Co4 Ge1 Si1 (#187), under an applied pressure of 2.5 GPa by AM05 -> DOS near E_F (about ±0.2 eV) 0.975 states/eV per atom
CsInSeTe (Fmmm) by DFT (PBE) -> calculated density 4.868 g/cc, ⟨d_NN⟩ 2.980 Å, lattice parameter a 7.457 Å, b 12.47 Å, c-axis length 13.33 Å, mean In-site bond distance (CN = 4) 2.764 Å
As2 Pb1 Pt1 (#160), under an applied pressure of 4 GPa by DFT (PBEsol) -> DOS near E_F (about ±0.2 eV) 0.464 states/eV per atom, mean Fermi velocity ⟨v_F⟩ 5.926 10⁵ m/s
Cl1 Na1, +2% uniaxial strain parallel to [001] by DFT-LDA (remark: doubtful; without LO-TO splitting) -> highest phonon wavenumber at q = 0 (without LO–TO splitting) 204 cm-1; vs observed: Cl1 Na1 (Fm-3m): highest zone-centre phonon 164 cm⁻¹ (film, far-infrared transmission)
4H-SrMnO3 (P63/mmc), -1.5% biaxial strain in the (0001) plane by CHGNet 0.3.0 (machine-learned potential) (remark: not the ground state) -> strain energy per atom 3.462 meV atom⁻¹, average in-plane stress (tensile positive) -3.135 GPa
O5 V1 W1 (#31), -1.2% equibiaxial strain in (001) by LAK -> net spin moment 0.1 μ_B/atom
Ir1 O8 Ru1 Ti2 (#35), -3% uniaxial strain parallel to [010] by revTPSS -> net spin moment 0.1 μ_B/atom
Ge1 O8 Sn3 (#71), -1.5% uniaxial strain parallel to [010] by PET-MAD-S 1.6 (machine-learned potential) -> volume 11 Å^3/atom
tetragonal perovskite SrHfO3 by MACE-MPA-0 (machine-learned potential) (remark: without LO-TO splitting) -> highest phonon wavenumber at q = 0 (without LO–TO splitting) 787 cm-1
Al1 S1 Se1 Tl1 (#160), +0.75% equibiaxial strain in (0001) by DFT (PBEsol) -> calculated band-gap energy 0.0 eV
Al1 Au1 (#65) by DFT (PBEsol) -> enthalpy of formation -0.3 eV per atom; vs observed: Al1 Au1 (phase not stated): formation enthalpy -18.5 kcal/mol (298 K)
MnNbSi2 (P21), +0.8% uniaxial strain along [010] by MACE-MPA-0 (machine-learned potential) -> strain energy per atom 0.678 meV atom⁻¹, uniaxial normal stress (compression negative) 1.877 GPa